Computed values

- Sr2Ge in #225: r2SCAN+rVV10 density-of-states mass of the electrons 1.32 mₑ, electron mass in the lightest direction 0.65 mₑ, electron mass in the heaviest direction 0.65 mₑ, electrons' distance to the next band at their edge 1.39 eV, density-of-states mass of the holes 5.22 mₑ, hole mass in the lightest direction 1.52 mₑ
- alpha-UO3 in P-3m1: r²SCAN calculated least direct gap 2.21 eV; vs observed: UO3 (P21): band gap = 2.17 eV (experimental value quoted from Idriss)